Calculated properties

1. Ba$_{3}$Bi$_{2}$MnO$_{9}$ [P$\bar{3}$m1]: r2SCAN+U volume 15 Å^3/atom
2. Rb$_{4}$ZnSb$_{2}$ [R$\bar{3}$m]: r2SCAN+rVV10 volume 46 Å^3/atom
3. Ni$_{3}$Zn [I4/mmm]: r2SCAN volume 11 Å^3/atom
4. Mn$_{2}$CoRu [Imm2]: r2SCAN volume 13 Å^3/atom
5. Sc2MgAg3 [P4/mmm]: r2SCAN volume 19 Å^3/atom
6. V3O2F6 [P-1]: r2SCAN+U volume 12 Å^3/atom
7. Th$_{7}$Te$_{12}$ [P$\bar{6}$]: r2SCAN+rVV10 volume 31 Å^3/atom
8. LaNi$_{2}$Cu [R$\bar{3}$m]: r2SCAN volume 16 Å^3/atom
9. Y$_{2}$Ir$_{2}$Si$_{2}$C [C2/m]: r2SCAN volume 17 Å^3/atom
10. ordered NbSe$_{1.5}$S$_{0.5}$ [P$\bar{3}$m1]: r2SCAN+rVV10 volume 21 Å^3/atom
11. PdAu$_{2}$Ga$_{6}$ [Immm]: r2SCAN volume 18 Å^3/atom
12. Ba6RhIr [C2/m]: r2SCAN+rVV10 volume 47 Å^3/atom
13. Sc5WRu6 [Cmmm]: r2SCAN volume 16 Å^3/atom
14. KTi5Se8 [C2/m]: r2SCAN volume 22 Å^3/atom
15. Mohr's salt ((NH$_{4}$)$_{2}$Fe(SO$_{4}$)$_{2}$·6H$_{2}$O): r2SCAN+U+rVV10 volume 9 Å^3/atom; vs experiment: volume = 9.03 Å³/atom (diffraction)
16. Rb$_{3}$K$_{4}$O$_{4}$ [Amm2]: r2SCAN volume 23 Å^3/atom